DFT results

## rock-salt CaO in Fm-3m
PBEsol+U results
computed band gap: 3.5 eV
experimental value: band gap 6.9 eV (rocksalt)

## CrB-type calcium monosilicide, ε_biax = +1.6% in the (001) plane
optB86b-vdW results
computed band gap: 0.0 eV

## silver aluminum gallium telluride (Ag2AlGaTe4) in I-4
HSE06@PBE results
computed band gap: 1.5 eV

## ordered Cd0.5Zn0.5S in P-4m2, ε_biax = +2.4% in the (001) plane
LDA+U results
computed band gap: 1.4 eV

## GaBP2 in R3m
PBE0@PBE results
computed band gap: 1.7 eV

## ordered Ge0.5Si0.5C in P-4m2, -1% uniaxial deformation along [001]
mBJ+SOC results
computed band gap: 2.4 eV

## alpha-GeTe in R3m, +2% biaxial strain in the (0001) plane, other dimensions held
PW91 results
computed band gap: 0.7 eV
experimental value: unstrained GeTe (R3m): optical gap 0.8 eV (crystalline, approximate absorption edge, probably Burstein-shifted above the true gap)

## calcium carbide-I
HSE06@PBE results
computed band gap: 2.6 eV

## yttrium scandium indium nitride (Y2ScInN4) in P4mm
GW (G0W0@PBE) results
computed band gap: 1.0 eV

## B2NP in P-4m2, ε_biax = -1.5% in the (001) plane
PBE0@PBE results
computed band gap: 2.7 eV

## antifluorite Na2S in Fm-3m, -2% biaxial strain in the (001) plane
AM05 results
computed band gap: 2.6 eV

## Cs3BrCl2 in P-3m1
GW (G0W0@PBE) results
computed band gap: 7.3 eV

## wurtzite zinc sulfide in P63mc, initial structure: wurtzite
GGA-PBE results
computed band gap: 2.1 eV
experimental value: band gap 3.91 eV (2H, 2 K, gap at Gamma)

## rock-salt KCl in Fm-3m
LDA (VWN) results
computed band gap: 4.8 eV
experimental value: band gap 8.5 eV

## half-Heusler hafnium nickel tin in F-43m, (001) plane strained biaxially by +3.6%, remaining dimensions unchanged
HSE06 hybrid DFT results
computed band gap: 0.3 eV
experimental value: HfNiSn (half-Heusler, F-43m): band gap 0.22 eV (approximate, undoped)

## lithium cadmium nitride (LiCdN) in F-43m, constrained to the LiZnN lattice
GGA-PBEsol results
computed band gap: 0.0 eV

## defect chalcopyrite Al2HgSe4
rSCAN results
computed band gap: 2.0 eV

## zinc-blende CdTe in F-43m, +1.5% biaxial strain in the (001) plane
SCAN results
computed band gap: 0.9 eV
experimental value: unstrained CdTe (cubic, F-43m): band gap 1.44 eV (direct)

## CdBeSSe in P3m1, (0001) plane strained biaxially by -2.25%, remaining dimensions unchanged
revPBE results
computed band gap: 1.0 eV

## PbSb2O6 (lead metaantimonate) in P-31m, ε_biax = -1% in the (0001) plane
HSE06@PBE results
computed band gap: 3.2 eV
experimental value: PbSb2O6 (P-31m): optical gap 3.54 eV (taking the edge as indirect, at an unstated temperature, by diffuse reflectance, on a powder)

## ZnGa2O4 in Fd-3m, on the lattice of ZnAl2O4
HSE06@PBE results
computed band gap: 5.1 eV

## TaNbMo in I4mm
r2SCAN meta-GGA results
computed band gap: 0.0 eV

## ZnTe (zinc telluride)
HSE06 hybrid DFT results
computed band gap: 2.3 eV
experimental value: band gap 2.2 eV (approximate)

## Ni3Sn-type AlLa3 in P63/mmc
r2SCAN meta-GGA results
computed band gap: 0.0 eV
experimental value: band gap 0 eV (a metal, no gap)